Computed values

- monoclinic TaVSe4 (space group P2/m): r²SCAN+D3(BJ) theoretical E_gap 0.0 eV
- Ir3Pt2Ni (space group C2/m): DFT (r2SCAN) electronic density of states near the Fermi level (within about 0.2 eV) 1.265 states/eV per atom, Voigt–Reuss–Hill shear modulus 145.7 GPa, E_Hill 378.5 GPa, Voigt-Reuss-Hill Poisson ratio ν_VRH 0.299, longitudinal wave speed c_L in a polycrystal 5.010 km/s, v_t (polycrystal) 2.683 km/s
- Na3SF (space group Pm-3m): hybrid DFT (HSE06) theoretical smallest valence-to-conduction band gap at the same k-point 3.744 eV, median energy of optical transitions 7.759 eV
- monoclinic Ti2ReS3Se3 (space group Cm): MACE-MPA-0 (machine-learned potential) (remark: doubtful: it includes the strain energy of another functional's geometry) formation energy -0.8 eV/atom
- orthorhombic Zr2TiPt4Si4 (space group Immm), [010] axis strained uniaxially by -1.2%: hybrid DFT (HSE06) electronic density of states near the Fermi level (within about 0.4 eV) 0.190 states/eV per atom
- IrCoNiSi6 (space group Imm2): DFT-PBEsol average volume per atom 14 Å³ per atom
- rhombohedral IrCo2PtAl4 (space group R-3m): MS-B86bl electronic density of states near the Fermi level (within about 0.2 eV) 0.269 states/eV per atom, spin polarisation near the Fermi level 39.12 %, maximum atom-resolved spin moment 1.056 Bohr magnetons
- rhombohedral In3AlP4 (space group R-3m), [0001] axis strained uniaxially by -1.5%: PET-OMat-S (machine-learned potential) strain energy 1.360 meV per atom, longitudinal stress in uniaxial tension (+) or compression (−) -1.438 GPa
- C7H8N4S (space group P21): r²SCAN+D3(BJ) theoretical E_gap 2.8 eV
- fergusonite LaNbO4 (space group C2/c), +0.75% shear strain between [100] and [010]: r²SCAN+D3(BJ)-ATM+SOC electron effective mass 1.28 m_e
- cubic HfScIr2 (space group Fm-3m): DFT-PBEsol average volume per atom 17 Å³ per atom
- Mg2AgGaTe3Se (space group Cm), Cm order with 50% unlike pairs: hybrid DFT (HSE06) average volume per atom 31 Å³ per atom
- TiNiPtAl (space group F-43m): r²SCAN+rVV10 theoretical E_gap 0.0 eV
- ScAgSe2 (space group P212121): DFT (r2SCAN) average volume per atom 22 Å³ per atom
- antifluorite potassium oxide: DFT-PBEsol average volume per atom 21 Å³ per atom; vs observed: volume = 22.22 Å³/atom (diffraction)
- tetragonal CrRu8 (space group I4/mmm): GFN1-xTB (tight binding) Voigt–Reuss–Hill shear modulus 153.8 GPa, E_Hill 373.9 GPa, elastic stiffness c11 460.4 GPa, elastic stiffness c12 45.62 GPa, elastic stiffness c13 151.3 GPa, elastic stiffness c33 355.0 GPa
- La6InSn2 (space group P-62m): PET-OMat-S (machine-learned potential) lowest optical phonon frequency at Γ (imaginary shown as negative) 31.89 1/cm
- monoclinic Th2NAsO (space group Cm): r²SCAN+rVV10 formation energy -2.6 eV/atom
- Ca3AsBrCl2 (space group P4/mmm): hybrid DFT (HSE06) theoretical smallest valence-to-conduction band gap at the same k-point 2.642 eV, Voigt–Reuss–Hill shear modulus 26.00 GPa, E_Hill 63.69 GPa, elastic stiffness c11 87.06 GPa, elastic stiffness c12 12.21 GPa, elastic stiffness c13 13.85 GPa
- PtS2F2 (space group C2/m), at 1.5 GPa: optB88-vdW average volume per atom 18 Å³ per atom
- orthorhombic palladium monogermanide: optB88-vdW formation energy -0.4 eV/atom
- ilmenite cobalt titanate: DFT-PBEsol (remark: not the ground state; doubtful: the gap is so narrow that the bands may be crossed or inverted) theoretical E_gap 0.1 eV; vs observed: band gap = 2.25 eV
- tetragonal NpAsS (space group P4/nmm), biaxially strained by +1.5% in the (001) plane: DFT (r2SCAN) electronic density of states near the Fermi level (within about 0.2 eV) 0.557 states/eV per atom, spin polarisation near the Fermi level 72.89 %, maximum atom-resolved spin moment 3.577 Bohr magnetons, strain energy 6.373 meV per atom, direction-averaged in-plane stress σ_ip (positive for tension) 3.015 GPa
- GaAl4N2P3 (space group R3m): PET-OMat-S (machine-learned potential) elastic stiffness c44 43.69 GPa, Voigt-Reuss-Hill Poisson ratio ν_VRH 0.286, calculated Vickers hardness (empirical relation) 7.270 GPa, longitudinal wave speed c_L in a polycrystal 7.355 km/s, v_t (polycrystal) 4.024 km/s, elastic-constant Debye temperature T_D 522.9 K
- hexagonal SrAgIn (space group P-62m): hybrid DFT (HSE06) average volume per atom 28 Å³ per atom
- monoclinic Ag7AuIn2Sb (space group Cm): WC (remark: doubtful: it includes the strain energy of another functional's geometry) formation energy 0.0 eV/atom
- orthorhombic Co5Ni (space group Cmmm): hybrid DFT (HSE06) theoretical E_gap 0.0 eV
- rhombohedral Hg4SSe2Te (space group R3m), biaxially strained by -0.75% in the (10-10) plane: SevenNet-0 (machine-learned potential) average volume per atom 31 Å³ per atom
- triclinic C19Cr2Fe3O19Sb2 (space group P-1), [010] axis strained uniaxially by -1%: r²SCAN+rVV10 first-shell C bond distance (max.) 1.150 angstrom, average transverse strain 0.122 %
- monoclinic Mo4ZrSTe9 (space group Cm): rVV10 electronic density of states near the Fermi level (within about 0.4 eV) 0.407 states/eV per atom
- HfZr3Mo2Si4 (space group Cm): DFT-PBEsol average volume per atom 17 Å³ per atom
- triclinic C4H4TlI3N2 (space group P-1): r²SCAN+D3(BJ) (remark: doubtful) m_h* (harmonic average over directions) 2.954 m_e